DFT results

Q: What does DFT (PBE) give for ordered Si0.5Ge0.5 [P-6m2, hexagonal] (under biaxial strain of +1.6% in the (10-10) plane) (remark: without LO-TO splitting)?
A: The highest Γ-point phonon frequency is 461 cm^-1.
When Si0.5Ge0.5 (diamond-type random alloy, Fd-3m) is measured, the highest zone-centre phonon is 490 cm⁻¹ (film, 300 K, Raman scattering).

Q: What does PET-OMAD-S (machine-learned potential) give for C1 Ge2 Pb1 Si2 [P3m1, trigonal]?
A: The C11 is 114.3 GPa, the C12 is 53.47 GPa, the C13 is 34.53 GPa, the C33 is 103.5 GPa and the C44 is 0.14 GPa.

Q: What does WC give for Al1 In1 N3 Y1 [P3m1, trigonal] (under biaxial strain of -2% in the (0001) plane)?
A: The direction-averaged hole mass m_h (harmonic mean) is 0.677 m₀.

Task: estimate the vdW-DF-cx result for O4 Ru1 V1 [Cmmm, orthorhombic] (under uniaxial strain of -1.2% in the [001] direction).
Answer: DOS at E_F 0.574 states/eV per atom, strain-induced change in total energy 0.846 meV per atom and σ (uniaxial, tension positive) -2.982 GPa

Q: What does PET-OMat-S (machine-learned potential) give for Mg4 S2 Se1 Te1 [P3m1, trigonal]?
A: The ΔH_f is -1.21 eV per atom.

Task: estimate the DFT-LDA result for Fe1 Pd1 [R-3m, rhombohedral] (under biaxial strain of -1% in the (0001) plane).
Answer: DOS within ~0.2 eV of E_F 0.830 states/eV per atom, mean magnitude of the group velocity on the Fermi surface 4.045 10⁵ m/s, spin polarization ratio near the Fermi energy -60.64 % and maximum spin magnetic moment on a single atom 2.749 Bohr magnetons
As measured, unstrained Fe1 Pd1 (CuAuI type, P4/mmm) has an ordered moment of 2.85 μB (for Fe).

Task: estimate the MACE-MPA-0 (machine-learned potential) result for In5AlN6 [Pmm2].
Answer: ΔH_f -0.17 eV per atom

Task: estimate the DFT (PBEsol) result for Ge1 O6 Sc2 Zn1 [I4/m, tetragonal] (at the lattice parameters of ZnGa2GeO6).
Answer: mean NN distance 1.883 Å and ⟨d_NN⟩ (Sc site, 4-fold coordination) 2.114 Å